DFT results

| compound | space group | case | functional | result | observed |
|---|---|---|---|---|---|
| 2H-cadmium iodide | - | - | HSE06 | computed least direct gap 3.58 eV | CdI2 (P63mc): smallest direct gap = 3.8 eV (at an unstated temperature, by optical reflectivity, on a single crystal) |
| GaHf2SbTe2 | P-4m2 | - | r2SCAN | resistivity at 300 K 42 μΩ cm | - |
| CsUO3Cl | P21/m | - | r2SCAN+rVV10 | formation energy -3.0 eV per atom | - |
| CuPt-ordered GaAlAs2 | R3m | - | HSE06 | computed band gap 1.6 eV | - |
| Hg4SiS6 | Cc | - | r2SCAN | mean electron effective mass 0.15 electron masses | - |
| Tl5Te2Br | I4/mcm | - | r2SCAN | net magnetic moment 0.0 μB per atom | - |
| LaRh2Ge2 | I4/mmm | - | r2SCAN+rVV10 | formation energy -1.0 eV per atom | - |
| CdSb2O6 | P-31m | start: r²SCAN | GW (G0W0 from r2SCAN) | computed band gap 4.0 eV | band gap = 3.48 eV (powder, diffuse reflectance) |
| LuNb3H8 | Pm-3m | - | anisotropic Eliashberg theory in PBEsol | superconducting temperature by anisotropic Eliashberg theory 0.6 K | - |
| CsLa2Te3 | R3m | - | r2SCAN | net magnetic moment 0.0 μB per atom | - |
| CaSn2Ge3Te6 | Pm | - | HSE06 | computed least direct gap 1.16 eV | - |
| LiAl(BF4)F3 | R3 | - | r2SCAN+rVV10 | computed band gap 7.7 eV | - |
| Ba2HfNbO6 | P4/mmm | - | r2SCAN+rVV10, from the optical spectrum | plasma energy of the free electrons 2.54 eV | - |
| ZrPI | C2/m | - | rev-vdW-DF2 | formation energy -0.9 eV per atom | - |
| Na4AlGe | P4/nmm | - | phonons alone in r2SCAN, at 300 K | mean free path of electrons at 300 K in r2SCAN 25.3 nm | - |
| 3R-copper scandium oxide | - | temperature: 300 | r2SCAN | lattice thermal conductivity in its best direction at 300 K by the Boltzmann equation in r2SCAN 29.94 W/(m K); lattice thermal conductivity in its worst direction at 300 K by the Boltzmann equation in r2SCAN 19.37 W/(m K); ratio of the best direction's lattice thermal conductivity to the worst's at 300 K by the Boltzmann equation in r2SCAN 1.55; mean lattice thermal conductivity with one isotope of each element at 300 K by the Boltzmann equation in r2SCAN 23.35 W/(m K); mean width of the phonons, as a share of their frequency, at 300 K by the Boltzmann equation in r2SCAN 1.6 %; share of the lattice thermal conductivity that is tunnelling between modes at 300 K by the Boltzmann equation in r2SCAN 1 % | - |
| NaAuI2 | R-3m | - | r2SCAN, on the structure from HSE06 | electronic permittivity in r2SCAN 3.18 | - |
| B6N5H2F5 | P3 | - | a learned potential, harmonic, on a structure that the potential relaxed and DFT didn't | lowest optical phonon at Γ (negative if imaginary) by a learned potential -270 cm⁻¹; highest phonon at Γ without the LO shift by a learned potential 3493 cm⁻¹; lowest phonon among the waves that double the cell (negative if imaginary) by a learned potential -271 cm⁻¹; most imaginary phonon (negative, or 0 if there is none) by a learned potential -271 cm⁻¹; top of the phonon spectrum by a learned potential 3498 cm⁻¹ | - |
| MoCdZn8 | P-3m1 | - | r2SCAN | volume 15 Å³ per atom | - |
| Sb4Te2S | R-3m | - | HSE06 with spin-orbit coupling | inversion energy by HSE06 (negative if inverted) -1.11 eV | - |
| hexagonal barium iodide | - | - | r2SCAN | net magnetic moment 0.0 μB per atom | - |
| Sc2UO5F2 | P4/mmm | - | r2SCAN | density 4.67 g/cm³; energy above competing phases 235 meV/atom; cohesive energy 6.45 eV/atom | - |
| LiZr2N3 | Cmcm | - | r2SCAN | density 4.63 g/cm³; energy above competing phases 107 meV/atom; cohesive energy 6.15 eV/atom | - |
| CuTiS2 | R3m | - | r2SCAN | volume 16 Å³ per atom | - |
| ScIr3B2 | P6/mmm | - | r2SCAN | share of sunlight that a flat surface absorbs 51 %; plasmonic quality −ε1/ε2 at 633 nm 0.00; reflectance at 633 nm 46 %; transmittance of daylight through a film 10 nm thick 28 %; contrast of the reflectance between polarisations at 633 nm 6 points; ratio of the second-greatest to the greatest of the three principal plasma energies 0.99 | - |
| irarsite (IrAsS) | P213 | temperature: 300 | Boltzmann equation in r2SCAN | mean lattice thermal conductivity at 300 K by the Boltzmann equation in r2SCAN 35.59 W/(m K) | - |
| CsCdP | Cmcm | - | r2SCAN+rVV10 | formation energy -0.3 eV per atom | - |
| BaSnS2 | Cc | - | r2SCAN+rVV10 | volume 29 Å³ per atom | BaSnS2 (P21/c): volume = 28.57 Å³/atom (diffraction) |
| LuHI | R-3m | - | r2SCAN+rVV10 | plasmonic quality −ε1/ε2 at 633 nm 0.00; reflectance at 633 nm 26 %; transmittance of daylight through a film 10 nm thick 52 %; contrast of the reflectance between polarisations at 633 nm 5 points | - |
| ZnSiTe3 | C2221 | - | r2SCAN+rVV10 | computed Kane energy of the transition across the least direct gap 0.00 eV; computed height of the onset of absorption above the band gap 0.77 eV | - |
| potassium hexafluoroplatinate(IV) | P-3m1 | - | HSE06 | computed band gap 4.9 eV | - |
| SrPd2Ga2 | I4/mmm | compare: mixture | PBEsol against the same mixture | energy in PBEsol above the mixture of its competing phases 38 meV per atom | - |